Calculated properties

sodium potassium mercury telluride NaKHgTe2 [#115], on the lattice of NaAgHgTe2 by PBE0 -> calculated VBM–CBM gap 1.81 eV
SnHfSrPbO6 [#47], at 9 GPa by PBEsol -> calculated VBM–CBM gap 3.39 eV
HfZrCl8 [P2], +2.25% shear strain between [100] and [010] by PBE+D3(BJ) -> calculated VBM–CBM gap 3.57 eV
wurtzite magnesium selenide, +5.4% shear strain between [0001] and [11-20] by HSEsol -> calculated VBM–CBM gap 3.42 eV; vs measured: unstrained MgSe (zincblende, F-43m): band gap = 4.0 eV
titanium orthosilicate [#216], on the lattice of GeSiO4 by TASK -> calculated VBM–CBM gap 5.69 eV
ordered Cd0.5Hg0.5S0.5Se0.5 [#160], -3% biaxial strain in the (0001) plane by HSE06 -> calculated VBM–CBM gap 0.77 eV
AlB3N4 [#115], +1.5% biaxial strain in the (110) plane by PBE0@PBE -> calculated VBM–CBM gap 5.10 eV
ordered Sn0.4Ge0.6S0.4Te0.6 [#8], -2.4% uniaxial strain along [010] by PBE0@PBE -> calculated VBM–CBM gap 1.10 eV
MgBrI [#156], -0.8% uniaxial strain along [11-20] by HSE06@PBE -> calculated VBM–CBM gap 4.15 eV
BiSbSeTe2 [#160], +1.5% biaxial strain in the (0001) plane, other dimensions held by HSE06 -> calculated VBM–CBM gap 0.21 eV
Cs2AgBiBr6 [P4/mmm], +3% uniaxial strain along [100] by PBEsol -> calculated VBM–CBM gap 0.00 eV; vs measured: unstrained Cs2AgBiBr6 (elpasolite (double perovskite), Fm-3m): band gap = 2.19 eV (powder, indirect)
In3P2As [P3m1] by GW (G₀W₀@PBE) -> calculated VBM–CBM gap 0.66 eV
Hf2Zr2S3Se5 [P3m1] by PBE+D3(BJ) (remark: doubtful: the gap is so narrow that the bands may be crossed or inverted) -> calculated VBM–CBM gap 0.13 eV
InAlS3 [P63/mmc], -1% uniaxial strain along [11-20] by r2SCAN (remark: doubtful: the k-points may have missed a band edge, or a crossing of bands) -> calculated VBM–CBM gap 1.83 eV
zirconium oxide sulfide [#216], on the lattice of CeOS by r2SCAN -> calculated VBM–CBM gap 1.42 eV
Ni9Pt2Pd intermetallic [#123] by revTPSS -> calculated VBM–CBM gap 0.00 eV
zinc-blende gallium mononitride [#216], -1.5% uniaxial strain along [111] by LDA -> calculated VBM–CBM gap 1.54 eV; vs measured: unstrained GaN (cubic, F-43m): band gap = 3.23 eV (300 K)
elemental antimony [#148] by HSE06 -> calculated VBM–CBM gap 0.00 eV; vs measured: Sb (amorphous): band gap = 0.1 eV
lithium germanide Li9Ge4 [#194] by PBE -> calculated VBM–CBM gap 0.00 eV
2H-gold, +1% biaxial strain in the (11-20) plane by PBE -> calculated VBM–CBM gap 0.00 eV; vs measured: unstrained Au (Fm-3m): band gap = 0 eV (a metal, no gap)
FeRuTe2Se2 [#10], +0.5% biaxial strain in the (100) plane by PBE (remark: doubtful: the gap is so narrow that the bands may be crossed or inverted) -> calculated VBM–CBM gap 0.04 eV
w-boron nitride [#186], +3% biaxial strain in the (0001) plane by PBE -> calculated VBM–CBM gap 5.46 eV; vs measured: unstrained BN (hexagonal, P63/mmc): band gap = 5.97 eV (bulk)
TaPF [#156] by PBEsol -> calculated VBM–CBM gap 0.00 eV
Ni2AsBr [P-4m2] by HSE06 -> calculated VBM–CBM gap 1.01 eV